First-principles data

NbSiAs (P4/nmm) by DFT-PBE → volume 16.3 Å3/atom [experiment: volume 16.04 Å³/atom (diffraction)]
half-Heusler HfPtGe (F-43m) by DFT-PBE → volume 19.6 Å3/atom
wurtzite AlN (P6$_3$mc) by PBE+D3(BJ)-ATM (remark: without LO-TO splitting) → maximum zone-center phonon frequency (no LO-TO splitting) 720 cm^-1 [experiment: AlN (F-43m): highest zone-centre phonon 646 cm⁻¹ (film, infrared spectroscopic ellipsometry)]
LiB (lithium boride) (P6$_3$/mmc), +2.25% shear, axes [0001] and [1$\bar{1}$00] by DFT-PBEsol → DOS within ~0.2 eV of E$_F$ 0.141 states/eV per atom, E$_{strained}$ − E$_{unstrained}$ 0.130 meV atom⁻¹, stress in shear 0.172 GPa
AgCuPdSn (Pmm2) by DFT-PBE → volume 17.2 Å3/atom
In3As2Sb (P3m1) by DFT-PBEsol → VRH shear modulus G 23.50 GPa, Hill-averaged Young's modulus 60.95 GPa, C$_{11}$ 85.43 GPa, C$_{12}$ 34.75 GPa, C$_{13}$ 28.94 GPa, C$_{33}$ 94.22 GPa
Mn-Co compound MnCo$_3$ (P$\bar{6}$m2) by MEAM (force field) → VRH shear modulus G 70.44 GPa, Hill-averaged Young's modulus 187.4 GPa, C$_{11}$ 291.6 GPa, C$_{12}$ 139.5 GPa, C$_{13}$ 123.9 GPa, C$_{33}$ 300.2 GPa
Li$_3$VTe$_4$ (lithium vanadium telluride) (Pm$\bar{3}$m) by DFT-PBEsol → density 4.723 g/cc, mean distance to the closest neighbouring atom 2.947 Å, unit-cell parameter a 5.893 Å, average V-site bond length (6 nearest neighbors) 2.947 Å
PbSrF$_4$ (lead strontium fluoride) (R$\bar{3}$m) by DFT-r2SCAN (remark: doubtful: it includes the strain energy of another functional's geometry) → heat of formation -3.38 eV atom⁻¹
SnAsSe$_3$, free-standing 2D crystal by DFT-PBE → ionization energy 5.09 eV
MgTaNbO$_6$ (magnesium tantalum niobium oxide) (P$\bar{4}$2$_1$m), -0.8% uniaxial deformation along [001] by DFT-r2SCAN → volume 11.4 Å3/atom
Heusler Ni$_2$MgIn (Fm$\bar{3}$m) by DFT-PBEsol → bulk modulus B 122 GPa